Simulation summary

Crystal	Space group	Case	Method	Result	measured
NaIrTe$_{2}$	R3m	-	LDA (VWN)	computed smallest direct gap 0.571 eV	-
SrB2C2	I4/mcm	-	HSE06	computed smallest direct gap 1.406 eV	-
Rb$_{2}$CsIrO$_{6}$	Fm$\bar{3}$m	-	vdW-DF-cx	computed smallest direct gap 0.455 eV	-
I2Br	C2	+3% uniaxial strain along [010], other dimensions held	rVV10	computed smallest direct gap 1.274 eV	-
TiZr$_{4}$S$_{3}$Se$_{7}$	P3m1	-	HSE06+D3(BJ)	computed smallest direct gap 0.847 eV	-
Be$_{2}$Cd$_{2}$ZnTe$_{5}$	R3m	-	PBEsol	computed smallest direct gap 1.228 eV	-
α-tin monosulfide	-	at 3 GPa	LDA	computed smallest direct gap 0.406 eV	SnS (orthorhombic puckered-layer (Pmcn), Pnma) at ambient pressure: smallest direct gap 1.28 eV (300 K, polarized reflection/transmission)
zinc-blende SiGe	-	at 6 GPa	PBE0-1/3	computed smallest direct gap 4.462 eV	-
HgZn$_{2}$SeTe$_{2}$	P3m1	-	HSE03	computed smallest direct gap 0.326 eV	-
ScAgS$_{2}$	P3m1	-	HSE06	computed smallest direct gap 3.065 eV; hole mass (harmonic mean over directions) 0.457 m_e; shear modulus (Hill average) 23.50 GPa; Young's modulus (Hill average) 63.47 GPa; elastic constant C11 112.7 GPa; elastic constant C12 44.50 GPa	-
SrFI	P4/nmm	-	WC	computed smallest direct gap 4.207 eV	-
Al$_{3}$NPAs	Imm2	under biaxial strain of -1% in the (001) plane	vdW-DF3-opt2	computed smallest direct gap 0.286 eV	-
InP (indium phosphide)	-	[110]–[001] shear strain: +3.6%	r2SCAN+D3(BJ)	computed smallest direct gap 0.875 eV	unstrained InP (cubic (-43m), F-43m): band gap 1.35 eV
SrGa$_{4}$O$_{7}$	C2/c	ε_[001] = +0.8%, uniaxial	r2SCAN-L	computed smallest direct gap 2.797 eV	-
1T-hafnium disulfide	P$\bar{3}$m1	[1$\bar{1}$00]–[11$\bar{2}$0] shear strain: +3%	r2SCAN+D3(BJ)	computed smallest direct gap 2.115 eV	-
Cu$_{3}$TaS$_{3}$Te	R3m	[0001]–[1$\bar{1}$00] shear strain: +2.25%	DD-RSH-CAM	computed smallest direct gap 3.559 eV	-
In$_{2}$TiCl$_{6}$	C2/m	-	HISS	computed smallest direct gap 2.380 eV	-
InAl$_{3}$As$_{3}$Sb	P3m1	-	HSE06	computed smallest direct gap 1.081 eV	-
YCuSnSe$_{2}$S	Cc	under biaxial strain of -1.2% in the (100) plane	B3LYP	computed smallest direct gap 2.811 eV	-
SnSb$_{2}$Te$_{4}$	R$\bar{3}$m	under biaxial strain of +1.2% in the (0001) plane	HISS	computed smallest direct gap 0.567 eV	-
Zn$_{5}$Se$_{3}$Te$_{2}$	R3m	-	HSEsol+SOC	computed smallest direct gap 1.106 eV	-
RaCd$_{2}$Sb$_{2}$	P$\bar{3}$m1	at 4 GPa	HSE06	computed smallest direct gap 0.727 eV	-
Sc$_{2}$InGaN$_{4}$	Cmmm	-	TPSS	computed smallest direct gap 0.620 eV	-
Al$_{2}$BP$_{3}$	I$\bar{4}$m2	[001]–[110] shear strain: +6.75%	LDA	computed smallest direct gap 0.779 eV	-